First-principles data

With rVV10, we obtain for SrTe2O6 (space group R3, rhombohedral) an effective mass of electrons of 2.50 m0.
Calculations on Sc5C (space group R-3m, rhombohedral) with DFT-LDA (remark: doubtful: it includes the strain energy of another functional's geometry) yield a formation enthalpy of -0.20 eV/atom.
With MS2, we obtain for NaBaBi (space group F-43m, cubic) a calculated electronic band gap of 0.94 eV.
With PET-OMat-S (machine-learned potential), we obtain for Ba2MnO3 (space group Immm) (on the lattice of Sr2MnO3) (remark: without LO-TO splitting) a highest optical phonon frequency at Γ of 539 cm⁻¹.
With r2SCAN+rVV10, we obtain for antiperovskite Lu3InN (space group Pm-3m) a formation enthalpy of -1.20 eV/atom.
Calculations on Mo (space group Im-3m) (+1.6% biaxial strain in the (110) plane) with GGA-PBEsol yield a density of states N(E) averaged over approximately EF ± 0.2 eV of 0.634 states/eV per atom, a mean Fermi velocity ⟨vF⟩ of 7.778 10⁵ m/s, an orientationally averaged unscreened plasma frequency of 8.634 eV, an orientation-averaged ρλ product of 5.998 10⁻¹⁶ Ω m², a ΔE vs. the undeformed cell of 11.48 meV atom⁻¹ and an average in-plane normal stress (+ tensile, − compressive) of 7.020 GPa. In experiments on Mo (Im-3m), the product of resistivity and mean free path is 7.7 10⁻¹⁶ Ω m² (film, 295 K, by Fuchs' model, Fuchs-Sondheimer fit of resistivity against thickness). In experiments on unstrained Mo (Im-3m), the plasma energy is 5.78 eV (from infrared Drude fit, optical).
With r²SCAN, we obtain for ordered Ta2Si0.75Ge0.25 (space group P422, tetragonal) (remark: without LO-TO splitting) a highest optical phonon frequency at Γ of 433 cm⁻¹.
Calculations on β-NaFeO2-type MgSiN2 (+2.25% (100) biaxial strain, out-of-plane dimension fixed) with PET-OMAD-S (machine-learned potential) yield a ΔE vs. the undeformed cell of 13.31 meV atom⁻¹ and an average in-plane normal stress (+ tensile, − compressive) of 8.518 GPa.
With GGA-PBEsol, we obtain for K3Br2ClF6 (space group C2/m) a formation enthalpy of -1.80 eV/atom.
With r²SCAN, we obtain for ZrVC2 (space group P63/mmc) a V/N of 10.8 Å³ per atom.
With HSE, we obtain for ordered K0.4Na0.6H (space group C2/m, monoclinic) a bulk modulus B0 of 18 GPa.
Calculations on CsBC (space group P-6m2) with HSE yield a V/N of 14.8 Å³ per atom.
With HSE, we obtain for Eu3MgSe2Te2 (space group R3m, rhombohedral) a net magnetic moment μ of 2.62 μB per atom.
With GGA-PBEsol, we obtain for Al3PAsSb (space group Cm, monoclinic) (remark: doubtful) a static dielectric constant κ of 12.1.
Calculations on In2Al3AsP4 (space group R3m, rhombohedral) with PET-OMAD-S (machine-learned potential) (remark: without LO-TO splitting) yield a highest optical phonon frequency at Γ of 450 cm⁻¹.
With MACE-MPA-0 (machine-learned potential), we obtain for SrNi2Si2 (space group I4/mmm, tetragonal) a V/N of 16.9 Å³ per atom.